Simulation summary

Task: estimate the DFT-HSE06 result for MgGa$_2$ (R-3m).
Answer: mean atomic volume 21.6 Å³ per atom
Measurements on MgGa2 (P63/mmc) find a volume of 19.01 Å³/atom (diffraction).

Q: What does SevenNet-0 (machine-learned potential) give for MgCdZn$_2$O$_4$ (P-42m)?
A: The mean atomic volume is 13.5 Å³ per atom.

Task: estimate the BEEF-vdW result for chalcopyrite CuInS2 (I-42d).
Answer: mean atomic volume 22.3 Å³ per atom
Measurements on CuInS2 (I-42d) find a volume of 21.22 Å³/atom (diffraction).

Q: What does PET-OMat-S (machine-learned potential) give for TiTaNb (I4mm)?
A: The mean atomic volume is 17.9 Å³ per atom.

Q: What does DFT-PBEsol give for VFe$_2$Ni$_9$ (Immm)?
A: The mean atomic volume is 10.6 Å³ per atom.

Q: What does DFT-HSE06 give for Ti$_4$IrAu (P4/mmm)?
A: The mean atomic volume is 16.1 Å³ per atom.

Task: estimate the PBEsol+D3(BJ) result for Sn$_3$Ge$_2$Si (P3m1).
Answer: mean atomic volume 27.5 Å³ per atom

Q: What does PET-OMAD-S (machine-learned potential) give for HfPt (P4/nmm)?
A: The mean atomic volume is 18.2 Å³ per atom.
Experiment gives HfPt (Pm-3m) a volume of 16.85 Å³/atom (diffraction).

Task: estimate the DFT-HSE06 result for YIr4In (F-43m).
Answer: mean atomic volume 17.2 Å³ per atom

Task: estimate the DFT-r2SCAN result for gamma-CsPbI$_3$ (Pnma) (uniaxially strained by -0.8% along [100]).
Answer: mean atomic volume 46.5 Å³ per atom
In experiments on unstrained CsPbI3 (Pnma), the volume is 44.51 Å³/atom (295 K, diffraction).

Task: estimate the MACE-MPA-0 (machine-learned potential) result for AgScGeO4 (I-4, No. 82).
Answer: mean atomic volume 17.3 Å³ per atom

Q: What does HISS give for W$_3$Si$_2$Ge$_4$ (C2)?
A: The mean atomic volume is 14.2 Å³ per atom.

Q: What does DFT-PBEsol give for BaSrO$_8$ (C2)?
A: The mean atomic volume is 12.9 Å³ per atom.

Q: What does optB88-vdW give for GeTe (Pmn2$_1$)?
A: The mean atomic volume is 29.4 Å³ per atom.
Measurements on GeTe (Fm-3m) find a volume of 27.16 Å³/atom (diffraction).

Q: What does MACE-MPA-0 (machine-learned potential) give for MoAl (Pmma)?
A: The mean atomic volume is 15.1 Å³ per atom.

Task: estimate the PET-MAD-S 1.6 (machine-learned potential) result for AuLiCuPSe$_4$ (I-4) (uniaxially strained by +0.5% along [001]).
Answer: mean atomic volume 22.2 Å³ per atom

Q: What does r2SCAN+D3(BJ) give for ScBiSb$_2$Se$_2$Te$_4$ (Pm) (under biaxial strain of +1.5% in the (010) plane)?
A: The mean atomic volume is 31.6 Å³ per atom.

Q: What does DFT-r2SCAN give for CrMo3Ru2 (R-3m) (+1.2% biaxial strain in the (11-20) plane)?
A: The mean atomic volume is 14.8 Å³ per atom.

Q: What does DFT-PBEsol give for Sr$_2$ScAlO$_6$ (Fm-3m)?
A: The mean atomic volume is 12.2 Å³ per atom.

Task: estimate the AM05 result for Hf$_2$ZrIr$_6$Pt$_3$ (C2/m) (under biaxial strain of +1.5% in the (001) plane).
Answer: mean atomic volume 15.5 Å³ per atom

Q: What does DFT-r2SCAN give for YCu$_2$Si$_2$ (I4/mmm)?
A: The mean atomic volume is 15.6 Å³ per atom.

Task: estimate the MACE-MPA-0 (machine-learned potential) result for delafossite PdCoO2 (R-3m) (-0.75% uniaxial strain along [1-100]).
Answer: mean atomic volume 10.9 Å³ per atom

Q: What does DFT-r2SCAN give for CaAg$_2$Se$_2$ (P-3m1)?
A: The mean atomic volume is 23.2 Å³ per atom.

Q: What does MACE-MPA-0+D3(BJ) (machine-learned potential) give for Hf$_2$N$_2$Se (Immm)?
A: The mean atomic volume is 17.1 Å³ per atom.